Calculated properties

Calculations on the monoclinic Cr2BiLiO8 (101) surface in C2 with r2SCAN+rVV10 yield an E_vac − E_VBM (semilocal DFT) of 8.04 eV and an E_vac − E_CBM (semilocal DFT) of 5.89 eV.

Calculations on orthorhombic RhCoO3 in Pna2_1 with DFT (r2SCAN) yield a computed minimum direct band gap of 0.87 eV.

Calculations on monoclinic CuBi2KS4 in P2/m with DFT-PBEsol yield a net spin moment of 0.00 μB/atom.

With r2SCAN+rVV10, we obtain for monoclinic ordered Zr0.5Ti0.5Te3 in Pm a volume per atom of 28.4 Å³/atom.

With r2SCAN+rVV10, we obtain for CdI2-type hafnium(IV) telluride a density ρ of 7.78 g/cm3, a decomposition energy (negative if stable) of -125 meV atom⁻¹, an atomization energy per atom of 4.88 eV/atom and a DOS at the Fermi level of 0.12 per eV per atom.

With DFT (r2SCAN), we obtain for the (111) surface of L12 HfPt3 in Pm-3m a surface energy γ of 1.93 J m-2.

Calculations on hexagonal PdLaSb in P6_3mc with DFT (r2SCAN) yield a density ρ of 7.97 g/cm3, a decomposition energy (negative if stable) of -95 meV atom⁻¹, an atomization energy per atom of 4.79 eV/atom and a DOS at the Fermi level of 0.13 per eV per atom.

Calculations on orthorhombic AlReSi in Cmcm with DFT (r2SCAN) yield a density ρ of 9.95 g/cm3, a decomposition energy (negative if stable) of 49 meV atom⁻¹ and an atomization energy per atom of 5.69 eV/atom.

With VASP (PBEsol with hybrid band edges), we obtain for CuScO2, doped with 10^20.4 cm⁻³ Ca, grown at 1100 °C with anion share 1 and copper share 0.5 and 10^0 bar of hydrogen, annealed at 400 °C (remark: hydrogen from H2 or its compound with the anion, whichever gives it the lower chemical potential) a thermal ionisation energy of the acceptor of 0.256 eV.

With DFT (r2SCAN), we obtain for γ-lanthanum metaborate a net spin moment of 0.00 μB/atom.

With DFT (r2SCAN), we obtain for ScCoSn in Pnma a volume per atom of 18.5 Å³/atom.

Calculations on tetragonal gallia (Ga2O3) in I4/mmm with r2SCAN+rVV10 yield a volume per atom of 10.1 Å³/atom. Experiment gives Ga2O3 (C2/m) a volume of 10.44 Å³/atom (273 K, diffraction).

Calculations on half-Heusler ErNiSb in F-43m with DFT (r2SCAN) (remark: 4f levels left out) yield a computed energy gap of 0.38 eV.

With PET-MAD, we obtain for the half-Heusler ZnNiSb (110) surface an ETS for NH3 dissociation (relaxed and evaluated with an ML potential) of 0.34 eV, a machine learning force field (MLFF) energy of nondissociative NH3 adsorption at MLFF-relaxed geometries of -0.83 eV and a co-adsorption energy of neighbouring NH3 fragments from a machine-learning interatomic potential at its own optimised geometries of -0.33 eV.

With r2SCAN+rVV10, we obtain for rhombohedral CaAl2O7B2 in R32 a volume per atom of 13.0 Å³/atom.

With PBE hop and exchange barriers with kinetic Monte Carlo, we obtain for Cu on Rh(100), at 300 K and 0.01 ML/s a fraction of atoms intermixed into the seed by exchange of 0.0 %.